compound  symmetry  measured  theory  E_f [eV/atom]
Sc2RuCu  P4/mmm  -  r2SCAN meta-GGA  -0.49
Al6 Ca4 O12 S1  I-43m, #217  -  r2SCAN meta-GGA  -3.24
In4 Mg1 Rh1  I4/mcm, #140  -  r2SCAN meta-GGA  -0.30
Ca3GaSbO7  I4mm  -  HSE06 hybrid DFT  -2.33
dysprosium arsenate (DyAsO4)  I41/amd, #141  -  r2SCAN meta-GGA  -2.65
F4 Sn1 Zn1  Cmc21, #36  -  r2SCANh  -2.51
Au1 Mg3 Pd4  Pmmm, #47  -  r2SCAN meta-GGA  -0.64
Er2Si2O7  P21/c  -  r2SCAN+rVV10  -3.59
BiGa2S4  P4/nnc  -  HSE06+D3  -0.70
Mg2 Sc3 Tc1  Cmmm, #65  -  r2SCAN meta-GGA  -0.16
Fe1 Ge1 Sc1  P-62m, #189  -  r2SCAN meta-GGA  -0.57
Ca3 O1 Zn1  Imma, #74  -  r2SCAN meta-GGA  -1.34
orthorhombic dicalcium silicide  Pnma, #62  formation enthalpy -168 kJ/mol (powder, 298 K, Knudsen effusion mass spectrometry and microbalance)  r2SCAN meta-GGA  -0.55
Nb2 O41 Sb24  P222, #16  -  r2SCAN meta-GGA  -1.46
Tb4RuTe  Pnma  -  r2SCAN meta-GGA  -0.74
Cu3Au-type NaPb3  -  -  r2SCAN meta-GGA  -0.16